| Formula | Symmetry | System | Functional | Remark | Result | measured |
|---|---|---|---|---|---|---|
| BFe | Pnma | - | DFT-PBE | - | DOS at the Fermi level 0.816 states/eV per atom; spin polarisation near the Fermi level -79.09 %; max. atomic spin moment ms 1.178 μB | ordered moment = 1.1 μB (for Fe, 4 K, magnetisation) |
| L12 FeNi3 | - | - | r2SCAN+rVV10 | - | DOS at the Fermi level 0.648 states/eV per atom; avg. Fermi velocity vF 3.662 10⁵ m/s; spin polarisation near the Fermi level -60.78 %; max. atomic spin moment ms 3.159 μB | ordered moment = 2.97 μB (Cu3Au type (L1_2), for Fe, 298 K, neutron diffraction and magnetization) |
| TiWAl | P-6m2 | at 2.5 GPa | DFT-PBEsol | - | DOS at the Fermi level 0.448 states/eV per atom; avg. Fermi velocity vF 5.090 10⁵ m/s | - |
| ThCr2Si2-type As2BaNi2 | - | under biaxial strain of +0.75% in the (001) plane | DFT-PBEsol | - | DOS at the Fermi level 0.734 states/eV per atom; total energy per atom referenced to zero strain 0.463 meV per atom; mean in-plane stress (negative in compression) 0.643 GPa | - |
| AlNb2Ni | Pmm2 | under an applied pressure of 8 GPa | DFT-PBEsol | - | DOS at the Fermi level 0.934 states/eV per atom; avg. Fermi velocity vF 2.701 10⁵ m/s | - |
| CaIrO3 | Cmcm | - | DFT-PBEsol | doubtful | DOS at the Fermi level 0.627 states/eV per atom; max. atomic spin moment ms 0.180 μB | - |
| Al4Ni3Pt | P4/mmm | - | DFT-PBEsol | - | DOS at the Fermi level 0.417 states/eV per atom | - |
| NbN | Fm-3m | - | DFT (LDA) | - | DOS at the Fermi level 0.439 states/eV per atom; avg. Fermi velocity vF 8.876 10⁵ m/s | - |
| Sn4CuAu3 | P-3m1 | -1% biaxial strain in the (0001) plane | PBE+D3 | - | DOS at the Fermi level 0.348 states/eV per atom | - |
| ordered Sn0.5Ge0.5 | I-4m2 | -1% [110] uniaxial strain | DFT (LDA) | - | DOS at the Fermi level 0.433 states/eV per atom; avg. Fermi velocity vF 12.52 10⁵ m/s; uniaxial stress σ (positive in tension) -1.096 GPa | - |
| FeMnPt2 | P4/mmm | - | DFT-PBEsol | not the ground state; doubtful | DOS at the Fermi level 1.256 states/eV per atom; avg. Fermi velocity vF 2.946 10⁵ m/s | - |
| CSi3 | P-4m2 | - | DFT-PBEsol | - | DOS at the Fermi level 0.140 states/eV per atom | - |
| CoGeNiSi | P2_1 | under biaxial strain of -1% in the (100) plane | DFT-PBE | - | DOS at the Fermi level 0.482 states/eV per atom; total energy per atom referenced to zero strain 1.932 meV per atom; mean in-plane stress (negative in compression) -2.465 GPa | - |
| Ni6PSn2 | P-62m | - | DFT-PBE | - | DOS at the Fermi level 0.265 states/eV per atom; polycrystalline shear modulus in the Voigt-Reuss-Hill approximation 43.49 GPa; Young's modulus E in the Hill approximation 118.5 GPa; C11 213.7 GPa; C12 121.4 GPa; C13 117.2 GPa | - |
| AgCo | Pm-3m | - | DFT (LDA) | - | DOS at the Fermi level 1.079 states/eV per atom; avg. Fermi velocity vF 3.196 10⁵ m/s; spin polarisation near the Fermi level -74.22 %; max. atomic spin moment ms 1.779 μB | - |
| CdIn2HfO4 | P-3m1 | - | DFT (LDA) | doubtful | DOS at the Fermi level 0.207 states/eV per atom | - |
| CoTe | P6_3/mmc | +1.5% equibiaxial strain in (0001), other strain components zero | DFT-PBE | - | DOS at the Fermi level 0.904 states/eV per atom; total energy per atom referenced to zero strain 6.562 meV per atom; mean in-plane stress (negative in compression) 3.760 GPa | - |
| NbSi6Ta2 | C222 | under biaxial strain of -1% in the (001) plane | DFT (LDA) | - | DOS at the Fermi level 0.370 states/eV per atom | - |
| rock salt NZr | Fm-3m | +3% strain along the [001] axis, no transverse cell relaxation | DFT-PBE | - | DOS at the Fermi level 0.356 states/eV per atom; avg. Fermi velocity vF 9.589 10⁵ m/s; total energy per atom referenced to zero strain 15.80 meV per atom; uniaxial stress σ (positive in tension) 13.22 GPa | - |
| 1T-IrTe2 | - | - | DFT (LDA) | - | DOS at the Fermi level 0.596 states/eV per atom; avg. Fermi velocity vF 5.864 10⁵ m/s | - |
| 1T-CrTe2 | P-3m1 | on the lattice of RhTe2 | rVV10 | - | DOS at the Fermi level 0.607 states/eV per atom; avg. Fermi velocity vF 5.087 10⁵ m/s; spin polarisation near the Fermi level 29.28 %; max. atomic spin moment ms 2.704 μB | - |
| SiTe2Ti | Pmm2 | under an applied pressure of 4.5 GPa | DFT-PBE | - | DOS at the Fermi level 0.516 states/eV per atom | - |
| Ru | Fm-3m | - | DFT (LDA) | - | DOS at the Fermi level 1.021 states/eV per atom; avg. Fermi velocity vF 7.136 10⁵ m/s | - |
| In2Ir3LiMg2 | P-4m2 | using the Mg2LiNi3In2 cell parameters | r2SCAN+rVV10 | - | DOS at the Fermi level 0.229 states/eV per atom | - |
| Br4FeMn | - | two-dimensional crystal | DFT (LDA) | - | DOS at the Fermi level 1.064 states/eV per atom; spin polarisation near the Fermi level -99.95 %; max. atomic spin moment ms 4.320 μB | - |
| S2V | P-3m1 | - | rVV10 | - | DOS at the Fermi level 0.875 states/eV per atom; avg. Fermi velocity vF 2.811 10⁵ m/s | - |
| S5SnW | I4mm | - | DFT-PBE | - | DOS at the Fermi level 0.454 states/eV per atom | - |
| anti-CdI2-type Ag2O | - | -2% [11-20] uniaxial strain | DFT-PBEsol | - | DOS at the Fermi level 0.696 states/eV per atom; avg. Fermi velocity vF 3.581 10⁵ m/s; total energy per atom referenced to zero strain 1.307 meV per atom; uniaxial stress σ (positive in tension) -1.302 GPa | - |
| NiSi | P63/mmc | - | DFT-PBEsol | - | DOS at the Fermi level 0.480 states/eV per atom; avg. Fermi velocity vF 6.944 10⁵ m/s; structural energy difference relative to the Pnma form 547.4 meV per atom | - |
| rock salt CTa | - | +0.75% [111] uniaxial strain | DFT-PBEsol | - | DOS at the Fermi level 0.320 states/eV per atom; avg. Fermi velocity vF 9.580 10⁵ m/s; total energy per atom referenced to zero strain 0.793 meV per atom; uniaxial stress σ (positive in tension) 3.211 GPa | - |
| FeMoPSb | P3m1 | on the lattice of FeMoPAs | WC | - | DOS at the Fermi level 0.558 states/eV per atom; avg. Fermi velocity vF 2.929 10⁵ m/s | - |
| CFLaY | R3m | - | DFT (LDA) | - | DOS at the Fermi level 0.395 states/eV per atom; avg. Fermi velocity vF 4.849 10⁵ m/s | - |